DFT results

r2SCAN gives Mo1 N3 Y1 (C2/c) a crystal density of 5.06 g/cc, an E_compound − E_competing phases of -63 meV per atom and a cohesive energy per atom of 5.94 eV per atom.
r2SCAN+rVV10 gives Ca4Al6O13 (tetracalcium trialuminate) (I-43m) a magnetic moment per atom of 0.00 Bohr magnetons per atom.
Boltzmann equation in r2SCAN+rVV10 gives Ag2 As1 Rb1 S4 (I222) an average frequency-normalised phonon broadening at 300 K from r2SCAN including dispersion interactions of 20.8 %.
HSE06 gives S2 Sc2 Te1 (Immm) a theoretical direct band gap of 2.19 eV, a theoretical E_g^SOC of 1.56 eV, a crystal density of 3.72 g/cc and an E_compound − E_competing phases of 26 meV per atom.
r2SCAN gives scheelite-type NaTcO4 (I41/a) a crystal density of 3.74 g/cc, an E_compound − E_competing phases of -143 meV per atom and a cohesive energy per atom of 4.89 eV per atom.
r2SCAN+rVV10 predicts that Cs1 Mn1 Se3 Sm1 (Cmcm) has a shear modulus μ of 17 GPa and an elastic modulus (E) of 43 GPa.
r2SCAN predicts that LaNi3Rh2 (Cmmm) has a V/N of 15.2 Å^3/atom.
r2SCAN gives Mg(OH)F (magnesium hydroxyfluoride) (Pnma) a crystal density of 2.79 g/cc, an E_compound − E_competing phases of -5 meV per atom and a cohesive energy per atom of 4.56 eV per atom. In experiments on Mg(OH)F (phase not stated), the density is 2.743 g/cm³ (X-ray density, X-ray cell volume).
G0W0 with the Wannier-Mott model (from r2SCAN) gives chalcopyrite magnesium silicon phosphide (remark: with the binding by the Wannier-Mott model) a theoretical G0W0+BSE optical gap of 2.27 eV and a lowest direct excitonic transition energy from G₀W₀ and the Bethe–Salpeter equation of 2.27 eV. When MgSiP2 (I-42d) is measured, the band gap is 2.2 eV.
Boltzmann equation in r2SCAN+U predicts that manganese metasilicate clinopyroxene (remark: without scattering by spins) has a lattice thermal conductivity anisotropy κ_max/κ_min at 300 K (r2SCAN+U) of 2.15, a smallest eigenvalue of the κ_lat tensor (r2SCAN+U, T = 300 K) of 2.69 W/m·K and an average lattice thermal conductivity at 300 K from the Boltzmann transport equation with r2SCAN+U of 3.76 W/m·K.
r2SCAN gives Ga1 Sr1 Zn1 (P6_3/mmc) (remark: the magnetic order is undecided) a magnetic moment per atom of 0.11 Bohr magnetons per atom.
r2SCAN predicts that Ni2 Pd1 Zr2 (Immm) (spin-orbit: if heavy) has a r2SCAN logarithmically averaged phonon energy ħω_log, with the spin-orbit coupling correction if any of 11.1 meV, a clean-limit λ_L (r2SCAN, SOC-corrected where applicable) of 74 nm, an intrinsic coherence length ξ_0 (r²SCAN, SOC-corrected where applicable) of 71 nm, a relative spread of the superconducting gap over the Fermi surface (r2SCAN, with any SOC correction) of 45 % and a λ_ep⟨(ħω)²⟩ in r²SCAN, including any correction for spin–orbit coupling of 159 meV².
r2SCAN gives Hf4 N2 Zn1 (Cmcm) a magnetic moment per atom of 0.00 Bohr magnetons per atom.
r2SCAN predicts that Nb1 Sb1 Zr1 (I4/mmm) has a magnetic moment per atom of 0.00 Bohr magnetons per atom.
r2SCAN+rVV10 gives Ag2 Ge1 Hg1 Se3 Te1 (Cm) a magnetic moment per atom of 0.00 Bohr magnetons per atom.
HSE06 gives O6 Sn2 Ti1 (P4_2/mnm) a theoretical direct band gap of 3.54 eV and a theoretical E_g^SOC of 3.54 eV.